Compound & Space group & Case & Functional & Result & experiment \\
\hline
V6O13 & C2/m & - & DFT-HSE06 & density 3.95 g/cm³; energy above competing phases 27 meV/atom & density = 3.9 g/cm³ (monoclinic) \\
Co$_{2}$Sc$_{5}$ & C2/c, #15 & - & DFT-r2SCAN & density 4.14 g/cm³; energy above competing phases 38 meV/atom; cohesive energy 4.36 eV/atom; states at Fermi level 1.12 per eV per atom & - \\
ScNi2Ge3 & I4/mmm & - & DFT-r2SCAN & magnetic moment 0.00 μB/atom & - \\
Zr$_{2}$S$_{3}$ & C2/m, #12 & (001) facet & DFT-r2SCAN & work function 3.14 eV & - \\
MnMgTe$_{2}$ & I-42d, #122 & (100) facet & DFT-r2SCAN & surface energy 0.48 J/m2 & - \\
wurtzite-derived WZn$_{3}$N$_{4}$ & - & - & DFT-r2SCAN & calculated least direct gap 3.19 eV & - \\
Ga$_{4}$Mn & Pnnm, #58 & - & DFT-r2SCAN & largest atomic moment 3.95 μB; magnetisation 0.00 T; size of the spin polarisation at Fermi level 0.00 %; lead of parallel spins over the best other order -66 meV per magnetic atom & Ga4Mn (cubic PtHg4 type, Im-3m): ordered moment = 0.8 μB (for Mn, 1.5 K, neutron powder diffraction) \\
AlNi$_{4}$Ge$_{3}$ & Cm, #8 & (010) facet, spin-paired calculation & DFT-r2SCAN & surface energy 1.47 J/m2 & - \\